When ZrTiN2 (P4/mmm) is calculated with DFT (PBE), the density of states within about 0.2 eV of the Fermi level is 0.424 states/eV per atom and the mean Fermi velocity is 7.201 10⁵ m/s.

When the (010) surface of YbBiSb (Amm2) (6.9 Å film) is calculated with DFT (PBE), the work function is 3.82 eV.

We ran DFT (PBE) on NiCuAl (P3m1) and found that its density of states within about 0.4 eV of the Fermi level is 0.600 states/eV per atom.

When the (110) facet of zinc-blende gallium antimonide (8.8 Å film) is calculated with DFT (PBE), the electron affinity is 4.02 eV. In the lab, it shows an electron affinity of 4.06 eV (single crystal, (110) face, photoelectric threshold minus gap).

We ran DFT (PBEsol) on Ga6Al2In4As3Sb9 (Cm) and found that its theoretical band gap is 0.00 eV.

We ran PET-OMat-S (machine-learned potential) on the (11-20) facet of GaAlBAs3 (P3m1) (7.7 Å film) and found that its surface energy is 0.47 J/m2.

We ran DFT (PBEsol) on Cd substituting for Al (4-fold site) in RuCuAl4 (R-3m) (1 in 16) and found that its lattice constant a is 4.091 Å, its lattice constant c is 20.44 Å, its mean distance from the doped site to its 4 nearest neighbours is 2.607 Å and its change in volume per atom is 1.379 %.

When the (11-20) surface of CuPt-ordered InAlP2 (R3m) (10.1 Å film) is calculated with DFT (PBE), the theoretical band gap is 1.15 eV. Measurements on In0.5Al0.5P (zincblende random alloy, F-43m) find a smallest direct gap of 2.6 eV (film, low-temperature optical absorption).